| Crystal | Space group | Case | measured | Theory | Remark | Result |
|---|---|---|---|---|---|---|
| AuGeMgSiSr | C222_1 | - | - | BLYP | doubtful: it includes the strain energy of another functional's geometry | formation energy -0.48 eV per atom |
| GeSi3 | P-4m2 | +2.4% uniaxial strain along [100] | - | r2SCAN | - | theoretical band gap 0.47 eV |
| BaPdSn | P63/mmc | - | - | r2SCAN | - | volume 30.8 Å³ per atom |
| Mg2PbSe4Zn | Pm | - | - | PBEsol | - | lowest optical phonon at the zone centre (negative if imaginary) 26.56 cm⁻¹; mean electronic relative permittivity 7.180; long-wavelength refractive index (mean over directions) 2.680 |
| ordered Ba0.25Ca0.75S | P4/mmm | at a pressure of 2 GPa | - | PBEsol | - | volume 24.3 Å³ per atom |
| barium calcium tungsten oxide (Ba2CaWO6) | C2/m | under uniaxial strain of -1% in the [001] direction | unstrained Ba2CaWO6 (I4/m): optical gap 3.6 eV (at room temperature, from the onset of optical absorption) | HSE06 | - | theoretical band gap 4.36 eV |
| Cu2NaPSe4 | I-42m | - | - | r2SCAN | - | lowest optical phonon at the zone centre (negative if imaginary) 27.55 cm⁻¹ |
| RbLiZnSe2 | I-4m2 | - | - | PBEsol+D3(BJ) | - | mean electron effective mass 0.18 electron masses |
| BiCuO8W2 | P1 | under biaxial strain of +1% in the (001) plane, other dimensions fixed | - | r2SCAN | without LO-TO splitting | highest zone-center phonon frequency 887 cm⁻¹ |
| H6IrLiPb | F-43m | - | - | SevenNet-0 (machine-learned potential) | doubtful: the cell is unstable against strain in DFT | longitudinal speed of sound in a polycrystal 2.776 km/s; transverse speed of sound in a polycrystal 1.073 km/s; elastic Debye temperature 166.6 K |
| Hg3S5Se3Zn5 | P3m1 | +2.4% (0001) biaxial strain | - | MS-PBEl | - | theoretical smallest direct gap 0.184 eV |
| Ir2Mn | Cmmm | - | - | LDA | - | density of states within about 0.2 eV of the Fermi level 1.127 states/eV per atom; spin polarisation near the Fermi level -5.09 %; largest spin moment on one atom 0.528 μB |
| boron monoselenide (BSe) | R3m | - | - | SCAN+rVV10 | - | volume 16.3 Å³ per atom |
| Ag2Cu3Ni | P-3m1 | - | - | r²SCAN+rVV10 | - | volume 13.2 Å³ per atom |
| Ti2AlN | P63/mmc | - | - | LDA | - | volume 12.6 Å³ per atom |
| CoNi4Pt | P2/m | - | - | PBEsol | doubtful: it relaxed to a cell whose proportions differ from the given one's by over 8% | net magnetic moment 0.80 μB per atom |
| Mg4ZnCd3Hg4 | P-43m | on the lattice of Mg4ZnCd3In4 | - | r2SCAN | - | lowest optical phonon at the zone centre (negative if imaginary) 21.17 cm⁻¹ |
| CuNiSb2Sr2 | P-6m2 | -2.4% (0001) biaxial strain | - | LDA | - | density of states within about 0.2 eV of the Fermi level 0.378 states/eV per atom; energy relative to the unstrained cell 17.10 meV/atom; mean in-plane stress, positive in tension -4.809 GPa |
| BaBiO6Pt | P312 | under uniaxial strain of -1% in the [11-20] direction | - | PBEsol | - | density of states within about 0.2 eV of the Fermi level 0.831 states/eV per atom; energy relative to the unstrained cell 0.434 meV/atom; uniaxial stress, positive in tension -0.827 GPa |
| Nb2Os3Sn2 | R3m | - | - | B3LYP+SOC | - | theoretical smallest direct gap 1.648 eV |
| AlAs3In3P | R3m | - | - | PBEsol | doubtful | lattice thermal conductivity along the c axis at 300 K 10.44 W/(m K) |
| AlInN4Sc2 | P2/m | under uniaxial strain of +1.2% in the [100] direction | - | PBEsol | - | theoretical band gap 1.39 eV |
| CTa2Zn | R3m | - | - | RPA@r²SCAN | - | formation energy -0.44 eV per atom |
| Hg2Mg2Se3Te | R3m | - | - | revTPSS | - | theoretical smallest direct gap 0.201 eV |